formula & space group & theory & remark & result & experimental value \\
\hline
LuScPtZn & P4/nmm, No. 129 & r2SCAN, fully quasi-harmonic & - & αV/3 at 300 K (r2SCAN, full QHA) 14.3 10⁻⁶/K & - \\
PbThF6 & C2, No. 5 & r2SCAN+rVV10 & - & formation enthalpy -3.80 eV atom⁻¹ & - \\
RbCa2InBr6 & Amm2, No. 38 & r2SCAN+rVV10 & - & net magnetization 0.00 μ_B/atom & - \\
LiCdCrF6 & P-31c, No. 163 & r2SCAN+U & the magnetic order is undecided & net magnetization 0.33 μ_B/atom & - \\
Cs2HgSnPo4 & C2 & r2SCAN+rVV10 & - & bulk modulus B 14 GPa & - \\
Rb2VF6 & I4/mmm, No. 139 & GGA-PBE & - & largest atomic magnetic moment 0.75 μB; magnetization 0.07 T; FM stabilisation energy against the most favourable competing order 0.0 meV per magnetic atom & - \\
CeNb5O14 & P21/m, No. 11 & r²SCAN & - & largest atomic magnetic moment 0.91 μB; magnetization 0.00 T; FM stabilisation energy against the most favourable competing order -4 meV per magnetic atom & - \\
cubic antiperovskite Ba3SnN & - & r2SCAN+rVV10 & - & volume 33.3 A^3/atom & - \\
rock-salt EuTe & Fm-3m & r2SCAN+rVV10 & - & formation enthalpy -1.97 eV atom⁻¹ & formation enthalpy -2.021 eV/atom \\
cubic perovskite SrIrO3 & Pm-3m & r²SCAN & - & formation enthalpy -1.70 eV atom⁻¹ & - \\
Tl4TbTe5 & R-3m, No. 166 & r²SCAN & - & crystallographic density Dx 7.86 g cm⁻³; signed distance to the hull of all other phases (positive above) 58 meV/atom; density of states at the Fermi energy 0.38 per eV per atom & - \\
LiAg3Sn2Te4 & P4mm & HSEsol & - & calculated direct gap Eg^dir 0.50 eV; crystallographic density Dx 7.06 g cm⁻³; signed distance to the hull of all other phases (positive above) 19 meV/atom & - \\
Cs2TlNiO4 & I-4, No. 82 & r2SCAN+U & - & largest atomic magnetic moment 1.89 μB; magnetization 0.00 T; FM stabilisation energy against the most favourable competing order -2 meV per magnetic atom & - \\
polonium dioxide & Fm-3m, No. 225 & r2SCANh & - & volume 13.3 A^3/atom & volume 15.33 Å³/atom (diffraction) \\
LuNi4Sn & F-43m, No. 216 & r²SCAN & - & volume 13.8 A^3/atom & volume 14.18 Å³/atom (diffraction) \\
Cs3Lu5Sb6 & F222, No. 22 & r2SCAN+rVV10 & - & formation enthalpy -0.80 eV atom⁻¹ & - \\